Calculated properties

| Formula | Symmetry | System | lab value | Functional | Remark | Result |
|---|---|---|---|---|---|---|
| LaNiSi | I41md | (110) surface, 5.9 Å film | - | PBE | - | mean nearest-neighbour distance 2.490 Å; film thickness (nucleus to nucleus) 4.250 Å; shortest nearest-neighbor distance 2.245 Å |
| ordered Ge0.5Si0.5O2 | No. 4 | (100) facet, 13.2 Å slab | - | PBE | - | computed minimum direct energy gap 1.286 eV |
| Sb2STe2 | No. 160 | freestanding sheet, layer count 1 | - | r2SCAN+rVV10 | doubtful: it includes the strain energy of another functional's geometry | E_form -0.09 eV per atom |
| GaAlO3 | R-3 | (11-20) surface, 9.9 Å film | - | PBE0@PBE | - | IP 8.82 eV |
| cubic SrCrO3 | - | v_O^0, 40-atom cell, chemical potentials of the pure elements | - | PBE | - | formation energy 3.03 eV |
| Ga3Al3As5Sb | No. 156 | v_Ga^0 (site 3 of 3), 36-atom cell, chemical potentials of the pure elements | - | PBE+D3 | doubtful: it includes the strain energy of another functional's geometry | formation energy 3.33 eV |
| PdSeS | No. 19 | (010) facet, 8.7 Å slab | bulk PdSeS (alloy, Pbca): band gap 0.65 eV | PBEsol | doubtful: the gap is so narrow that the bands may be crossed or inverted | computed band-gap energy 0.09 eV |
| Sn4S6TeSe | Cm | - | - | PBE | doubtful: the gap is so narrow that the bands may be inverted | reciprocal of the direction-averaged inverse hole effective mass 0.680 m₀ |